monoclinic Ni7PtGa16S32 (space group C2/m, No. 12) was studied in r2SCAN+rVV10, where its volume equals 20 Å³/atom. orthorhombic tungstic oxide (space group Pnma, No. 62) was studied in HSE06+D3, where its volume equals 13 Å³/atom. Measurements on WO3 (P21/c) find a volume of 13.24 Å³/atom (diffraction). Within r2SCAN+rVV10, tetragonal VGaAl2 (space group I4/mmm, No. 139) is found to have a volume of 14 Å³/atom. orthorhombic RbCu2VSeS3 (space group Ama2, No. 40) was studied in r2SCAN, where its volume equals 24 Å³/atom. monoclinic lithium manganese(III) oxide (space group P21/c, No. 14) was studied in r2SCAN+U, where its volume equals 9 Å³/atom. Measurements on LiMnO2 (Pmmn) find a volume of 9.23 Å³/atom (diffraction). Within r2SCAN+rVV10, tetragonal AgPdIn2Te4 (space group I-42m, No. 121) is found to have a volume of 32 Å³/atom. Within HSE06, Cd2(PO4)F (space group Pnnm) is found to have a volume of 15 Å³/atom. Within r2SCAN, cubic La4Sb3H3 (space group I-43d, No. 220) is found to have a volume of 23 Å³/atom.